* rhombohedral manganese nickel titanium oxide MnNiTi2O6 (R3): mBJ total magnetic moment per atom 0.30 μ_B/atom
* rhombohedral CoAuIn4 intermetallic (R-3m), (10-10) biaxial strain, ε = -1.2%: DFT-PBE out-of-plane strain ε⊥ for the (10-10) orientation 1.233 %
* orthorhombic ordered NiSi0.5Ge0.5 (Pmc21): SevenNet-0 (machine-learned potential) mean atomic volume 12.9 Å³/atom
* α-AlH3, +2% [0001] uniaxial strain, lateral dimensions fixed: DFT-PBE (remark: without LO-TO splitting) highest optical phonon frequency at Γ 1963 cm⁻¹
* monoclinic HfO7SiY2 (Cm): HSEsol theoretical minimum vertical band gap 6.323 eV
* fluorite O2Ti (Fm-3m): LAK theoretical minimum vertical band gap 2.288 eV [measured: O2Ti (anatase, I41/amd): smallest direct gap 3.98 eV (experiment quoted from earlier work)]
* tetragonal AsO4Tl (I-4): HSE06@PBE theoretical minimum vertical band gap 3.520 eV
* AlBN2 (R3m), +1% uniaxial strain along [0001]: HSE06@PBE theoretical energy band gap 4.39 eV
* MgZnO2 (R-3m): DFT-PBE mh* (harmonic average over directions) 1.176 m₀
* monoclinic MoNbS2Se2 (Pm): GFN1-xTB (tight binding) density of electronic states g(E) within roughly 0.2 eV on either side of the Fermi level 0.671 states/eV per atom, modulus of rigidity (Hill average) 27.62 GPa, E_Hill 71.87 GPa, Poisson's ratio from the Hill-averaged bulk and shear moduli 0.301
* TiNbAlC (P-3m1), +2.4% uniaxial strain along [0001]: DFT-r2SCAN density of electronic states g(E) within roughly 0.2 eV on either side of the Fermi level 0.285 states/eV per atom, energy difference ΔE with respect to the unstrained lattice 6.496 meV per atom, axial stress under uniaxial loading (tensile positive) 6.239 GPa
* hexagonal AsCa4NaO3 (P-6m2): DFT-PBE mean atomic volume 23.8 Å³/atom